CsLiS₂ [P3m1] by LDA → calculated band gap Eg 0.79 eV
HfO₄Zr [Pmmn], +2% biaxial strain in the (001) plane by WC → calculated band gap Eg 3.79 eV
C₅Nb₄W [R3̄m] by r2SCAN → calculated band gap Eg 0.00 eV
H₂LiN [I4̄], at 2 GPa by HSE06@PBE → calculated band gap Eg 5.10 eV
HfSnSi2O8 [I-4m2], -1.5% biaxial strain in the (001) plane, other dimensions held by PBE0@PBE → calculated band gap Eg 5.88 eV
4H-SiC [P63mc] by LDA → calculated band gap Eg 2.18 eV [measured: band gap = 3.1 eV (4H, 298 K)]
Cl₃Fe, nanosheet by PBEsol (remark: not the ground state) → calculated band gap Eg 0.42 eV
InMoS₈SnY [I4̄m2], at 1.5 GPa by PBE → calculated band gap Eg 0.00 eV
BaCsI₃ [Pnma], -2.25% uniaxial strain along [001], other dimensions held by PBEsol → calculated band gap Eg 3.56 eV
Hf₃O₈Ti [Amm2], on the lattice of Hf3ZrO8 by HSEsol → calculated band gap Eg 4.09 eV
HfZrGe2O8 [C2/m] by PBE → calculated band gap Eg 1.40 eV
CHfN₂Ti₂ [Imm2] by r2SCAN → calculated band gap Eg 0.00 eV
FeLiO₈S₂ [C2/m] by PBE → calculated band gap Eg 0.67 eV
F₆KNa₂Sc [Fm3̄m] by r2SCAN → calculated band gap Eg 6.03 eV
PbS₂Sb₂Te₂ [R3m] by LDA (remark: doubtful: the gap is so narrow that the bands may be crossed or inverted) → calculated band gap Eg 0.03 eV
CoCdSb2S2 [Pm], -3% biaxial strain in the (001) plane, other dimensions held by LDA → calculated band gap Eg 0.00 eV
GaInN₂ [P3m1] by GW (G0W0 from PBE) → calculated band gap Eg 0.98 eV [measured: In0.5Ga0.5N (alloy, wurtzite, P63mc): band gap = 1.75 eV (film, 295 K, optical absorption)]
TaWCN [P3m1] by optB86b-vdW → calculated band gap Eg 0.00 eV
MgGeN2 [P3m1], +2% biaxial strain in the (0001) plane by RPBE → calculated band gap Eg 0.00 eV [measured: MgGeN2 (Pna21): band gap = 4.28 eV (film, optical transmittance)]
SbScSe₂Te, nanosheet by HSE06 → calculated band gap Eg 1.12 eV
Rb2SnBrClI4 [I4mm], on the lattice of Cs2SnBrClI4 by PBE0@PBE → calculated band gap Eg 1.98 eV
Hg₂S₆SeZn₅ [R3m], -2.25% biaxial strain in the (0001) plane by WC → calculated band gap Eg 0.00 eV
S₃Sb₂, nanosheet by PBEsol → calculated band gap Eg 0.64 eV
Nb₂W [Fmmm] by PBEsol → calculated band gap Eg 0.00 eV
As₃In₄P [Cm] by PBE → calculated band gap Eg 0.00 eV
RuCoNi [C2/m] by vdW-DF-C09 → calculated band gap Eg 0.00 eV
LuYAl2O6 [P4/mmm] by LAK → calculated band gap Eg 3.58 eV
AgSn [P4/mmm] by r2SCAN → calculated band gap Eg 0.00 eV
h-BN [P6₃/mmc], -3% biaxial strain in the (0001) plane by GW (G0W0 from PBE) → calculated band gap Eg 5.44 eV [measured: unstrained BN (hexagonal, P63/mmc): band gap = 5.9 eV]
Ga₂N₃Y [P3̄m1] by HSEsol → calculated band gap Eg 2.20 eV
CoMn₂O₃ [P3̄m1] by PBEsol → calculated band gap Eg 0.00 eV
Ge₃N₈Si₂Sn [Pm] by TPSS → calculated band gap Eg 2.25 eV